Formula, Space group, Case, Functional, Remark, Result, lab value
Tl3NbO4, Imm2, -, r2SCANh, -, εs 16, -
Sc2MgS4 thiospinel, -, temperature: 300, Boltzmann equation in r2SCAN+rVV10, -, "isotropically averaged lattice contribution to the thermal conductivity at 300 K (vdW-corrected r2SCAN) 10.44 W/mK; minimum over directions of the lattice thermal conductivity κl at 300 K from r2SCAN Boltzmann transport 10.44 W/mK; highest-to-lowest directional ratio of lattice thermal conductivity κl at 300 K obtained by solving the BTE with r2SCAN force constants 1.00; r2SCAN BTE mode-averaged phonon linewidth normalized by frequency at 300 K 1.08 %; Wigner coherence term as a fraction of the total lattice thermal conductivity at 300 K (r2SCAN, Boltzmann transport) 4.51 %", -
ScTe5, P-1, (011) surface, DFT-r2SCAN, may be polar, surface formation energy 0.2 J/m², -
tetragonal InCd2CuS4, #121, (110) surface, DFT-PBEsol, -, surface formation energy 0.5 J/m², -
tetragonal W5Ge3, #140, (001) surface, DFT-r2SCAN, -, workfunction 4.5 eV, -
rhombohedral InCdPS, #160, -, "AMSET without the carriers' screening of phonons (r2SCAN's bands fitted to HSE06's, with spin-orbit coupling)", -, polar optical phonon (POP) fraction of intrinsic hole scattering at 600 K 94 %; AMSET peak σS² along the most favorable axis divided by σS² along the least favorable axis at equal p-type doping and 600 K 4.1; AMSET best-axis power factor S²σ at optimal hole doping at 600 K 18.0 μW/(cm K²); AMSET electrical conductivity at 600 K for a hole concentration of 10¹⁹ cm⁻³ 29 S/cm; AMSET carrier mobility at a p-type doping level of 10¹⁹ cm⁻³ and T = 600 K 18 cm²/Vs, -
B2 ZrCo, Pm-3m, -, DFT-r2SCAN, -, attenuation length at a wavelength of 30.4 nm from time-dependent DFT 8.7 nm; attenuation length at a wavelength of 58.4 nm from time-dependent DFT 16.8 nm; 30.4 nm reflectivity calculated with time-dependent DFT 2.55 %; 58.4 nm reflectivity calculated with time-dependent DFT 4.5 %, -
triclinic As2OS2, #2, -, r2SCAN+D4, -, net spin moment 0.0 μB per atom, -
monoclinic SrI4, #12, -, DFT-r2SCAN, -, formation energy -1.1 eV per atom, -
CaCu5-type Cu5Y, #191, -, DFT-r2SCAN, -, mass per unit volume 7.75 g/cc; decomposition energy (negative if stable) -34 meV/atom; crystal binding energy relative to isolated atoms 4.13 eV per atom; DOS at the Fermi level 0.47 per eV per atom, -
orthorhombic Mg3Cs2Te4, #72, -, r2SCANh, -, high-frequency relative permittivity 4.29; frequency of the lowest Γ-point optical mode 36 cm-1; ω_max(Γ) with LO–TO splitting 308 cm-1, -
monoclinic Ag5Mg2Li5, #12, (40-1) surface, DFT-r2SCAN, -, surface formation energy 0.8 J/m², -
orthorhombic V2MgO5, #63, -, "r2SCAN+U with independent particles and r2SCAN+U's gap, at 589 nm", -, birefringence Δn at 589 nm for a photon energy below the direct gap 0.245; refractive index at 589 nm (for photon energies below the direct gap) 2.14, -
α-AlCuCl4, -, -, DFT-r2SCAN, -, calculated band gap 3.1 eV, "optical gap = 4.3 eV (powder, diffuse reflectance edge)"
orthorhombic NiNa2S2, #36, "(011) surface, nonmagnetic calculation", r2SCAN+rVV10, may be polar, surface formation energy 0.7 J/m², -
orthorhombic Al2ZnGeN4, #31, "temperature: 300, bands: hse06, carriers: electrons, doping: 19", phonons at Γ and the response to a field (r2SCAN), -, static dielectric constant used in AMSET 8.9; ħω_po 91 meV, -
In2VO5, Pna21, -, Boltzmann equation in the hybrid HSE06, -, off-diagonal fraction κOD/κL at 300 K from phonon Boltzmann transport at the HSE06 level 15.56 %; mean ratio of phonon linewidth to phonon frequency at 300 K from the Boltzmann equation with HSE06 force constants 3.37 %, -
monoclinic SiTeS, #14, "temperature: 600, bands: hse06, doping: 19", r2SCAN's bands fitted to HSE06's (with spin-orbit coupling), -, signed HSE06+SOC energy gap of the underlying bands (negative = overlap) 2.76 eV, -
β-MoMgO4, -, -, "r2SCAN with independent particles and HSE06's gap, at 589 nm", -, birefringence Δn at 589 nm for a photon energy below the direct gap 0.034; refractive index at 589 nm (for photon energies below the direct gap) 1.95, -
monoclinic Ga2SrAs2, #10, -, DFT-r2SCAN, -, optical dielectric constant calculated with r2SCAN 11.50, -
LaCuTeS, P21/c, -, DFT-HSE06, -, hole Fermi surface complexity factor (HSE06) 0.8; minimum effective mass of holes over all directions at the HSE06 level 0.36 m_0; HSE06-calculated hole mass mh along the highest-mass direction 0.68 m_0; smallest HSE06-calculated vertical energy distance from the hole band to the next band near the VB edge 0.16 eV; assured valence-band Fermi surface complexity factor Nv*K* from HSE06 0.8; assured HSE06 hole DOS effective mass 0.39 m_0, -
orthorhombic Sc2Ba2O5, #46, temperature: 300, DFT-r2SCAN, -, "largest principal value of the r2SCAN BTE lattice thermal conductivity tensor at 300 K 3.83 W/mK; directionally averaged lattice thermal conductivity κl at 300 K for a monoisotopic composition (Peierls–Boltzmann equation, r2SCAN) 3.18 W/mK; four-phonon scattering fraction for heat-carrying modes at 300 K from the Boltzmann transport equation with r2SCAN 8.6 %; phonon mean free path at 50% cumulative lattice thermal conductivity at 300 K (BTE, r2SCAN) 49.5 nm; BTE-calculated LTC along the a axis at 300 K using r2SCAN 2.60 W/mK; b-axis lattice thermal conductivity at 300 K from the Boltzmann transport equation with r2SCAN 3.10 W/mK", -
orthorhombic AlCo6Mn5, #65, -, DFT-r2SCAN, -, mass per unit volume 7.95 g/cc; decomposition energy (negative if stable) 50 meV/atom; crystal binding energy relative to isolated atoms 4.20 eV per atom; DOS at the Fermi level 0.58 per eV per atom, -
gamma-MoC, -, -, DFT-r2SCAN, -, mass per unit volume 8.66 g/cc; decomposition energy (negative if stable) -58 meV/atom; crystal binding energy relative to isolated atoms 6.77 eV per atom; DOS at the Fermi level 0.19 per eV per atom, "density = 8.774 g/cm³ (WC type, 298 K, theoretical, from lattice constants)"
orthorhombic Ni3K2Se4, #70, -, "strained cells' levels (r2SCAN, without spin-orbit coupling)", -, deformation potential constant for holes 1.6 eV, -
orthorhombic GaCuSeS, #24, -, DFT-r2SCAN, -, largest principal value of the r2SCAN BTE lattice thermal conductivity tensor at 300 K 7.28 W/mK, -
LaZrIr, P4/nmm, -, DFT-r2SCAN, -, mean atomic volume 25 Å3/atom, -
orthorhombic MnMgSiO4, #74, -, DFT-r2SCAN, -, mean atomic volume 10 Å3/atom, -
rhombohedral NaSbTe2, #166, -, "HSE06, on the structure from r2SCAN+rVV10", -, ε∞ (HSE06) 14.05, -
monoclinic CuBF5, #15, -, DFT-r2SCAN, -, B0 24 GPa, -
hexagonal Ga3Mn5, #193, -, "r2SCAN+DMFT at 600 K with a fixed double counting, paramagnetic, from the conductivity under 0.5 eV", -, DMFT plasma frequency from the optical conductivity below 0.5 eV 3.26 eV, -
hexagonal Ga9Co2La, #191, "(30-31) surface, nonmagnetic calculation", DFT-PBEsol, -, surface formation energy 1.1 J/m², -